Simulation summary

formula; space group; case; measured; method; volume [Å³ per atom]
Ag3AsO4; R3c; uniaxial strain ε = -1% along [11-20]; unstrained Ag3AsO4 (P-43n): volume = 14.31 Å³/atom (diffraction); HSE06; 14.8